{"compound": "NbWO5", "space_group": "Amm2", "system": "-2.4% biaxial strain in the (001) plane", "method": "DFT (LDA)", "density of states within about 0.2 eV of the Fermi energy [states/eV per atom]": 0.422}
{"compound": "PtHg", "space_group": "P4/mmm", "method": "DFT (PBE)", "density of states within about 0.2 eV of the Fermi energy [states/eV per atom]": 0.263, "average vF [10⁵ m/s]": 10.66, "Hill-averaged shear modulus GH [GPa]": 33.46, "E_VRH [GPa]": 93.33, "stiffness matrix element C11 [GPa]": 206.7, "stiffness matrix element C12 [GPa]": 102.9}
{"compound": "lead ferrotantalate (Pb2FeTaO6)", "space_group": "P4/mmm", "method": "DFT (r2SCAN)", "remark": "not the ground state", "density of states within about 0.2 eV of the Fermi energy [states/eV per atom]": 0.096, "spin polarisation in the vicinity of the Fermi level [%]": -55.12, "largest local spin magnetic moment μ_spin [μ_B]": 4.042, "experimental value": "Pb2FeTaO6 (alloy, R3m): ordered moment = 3.08 μB (for Fe, 10 K, neutron powder diffraction)"}
{"compound": "Cu2GeSnO4", "space_group": "P4mm", "system": "in the Cu2CdSnO4 lattice", "method": "vdW-DF-C09", "density of states within about 0.2 eV of the Fermi energy [states/eV per atom]": 0.404}
{"compound": "SnSi2", "space_group": "Fm-3m", "method": "DFT (PBE)", "density of states within about 0.2 eV of the Fermi energy [states/eV per atom]": 0.602, "average vF [10⁵ m/s]": 10.49, "energy relative to the I-4m2 phase [meV per atom]": 592.6}
{"compound": "Fe2PtNi", "space_group": "Pmmm", "method": "DFT (PBE)", "density of states within about 0.2 eV of the Fermi energy [states/eV per atom]": 0.643, "average vF [10⁵ m/s]": 4.095, "spin polarisation in the vicinity of the Fermi level [%]": -48.62, "largest local spin magnetic moment μ_spin [μ_B]": 2.774}
{"compound": "fcc Ir", "space_group": "Fm-3m", "system": "+1.5% biaxial strain in the (111) plane", "method": "DFT (LDA)", "density of states within about 0.2 eV of the Fermi energy [states/eV per atom]": 0.922, "average vF [10⁵ m/s]": 7.862, "energy relative to the unstrained structure [meV per atom]": 15.91, "average in-plane normal stress (+ tensile, − compressive) [GPa]": 11.86}
{"compound": "LuScMn2O6", "space_group": "P-3m1", "method": "DFT (r2SCAN)", "density of states within about 0.2 eV of the Fermi energy [states/eV per atom]": 0.068, "spin polarisation in the vicinity of the Fermi level [%]": 99.99, "largest local spin magnetic moment μ_spin [μ_B]": 3.723}
{"compound": "Th2PtAu3", "space_group": "P-6m2", "system": "in the Th2CoAu3 lattice", "method": "DFT (r2SCAN)", "density of states within about 0.2 eV of the Fermi energy [states/eV per atom]": 0.705}
{"compound": "tetrataenite (NiFe)", "method": "WC", "density of states within about 0.2 eV of the Fermi energy [states/eV per atom]": 0.647, "average vF [10⁵ m/s]": 4.544, "spin polarisation in the vicinity of the Fermi level [%]": -28.05, "largest local spin magnetic moment μ_spin [μ_B]": 2.515, "experimental value": "Fe0.5Ni0.5 (alloy, Fm-3m): ordered moment = 2.54 μB (single crystal, for Fe, 300 K, disordered, neutron scattering)"}
{"compound": "CuMg4P3", "space_group": "P-6m2", "system": "at a pressure of 1 GPa", "method": "revTPSS", "density of states within about 0.2 eV of the Fermi energy [states/eV per atom]": 0.312}
{"compound": "Fe2CoPd5", "space_group": "P4/mmm", "system": "+1.5% biaxial strain in the (100) plane", "method": "WC", "density of states within about 0.2 eV of the Fermi energy [states/eV per atom]": 0.685, "spin polarisation in the vicinity of the Fermi level [%]": -53.50, "largest local spin magnetic moment μ_spin [μ_B]": 3.164}
{"compound": "Cu2ZnSnO4", "space_group": "P4mm", "system": "at 1 GPa", "method": "r2SCAN+D3(BJ)", "density of states within about 0.2 eV of the Fermi energy [states/eV per atom]": 0.249}
{"compound": "Sr2Tl2NP", "space_group": "Pmmm", "method": "DFT (r2SCAN)", "density of states within about 0.2 eV of the Fermi energy [states/eV per atom]": 0.458}
{"compound": "β-lanthanum metal", "method": "DFT (r2SCAN)", "remark": "doubtful", "density of states within about 0.2 eV of the Fermi energy [states/eV per atom]": 1.847}
{"compound": "ThNi2Ge2", "space_group": "I4/mmm", "method": "DFT (r2SCAN)", "density of states within about 0.2 eV of the Fermi energy [states/eV per atom]": 0.541}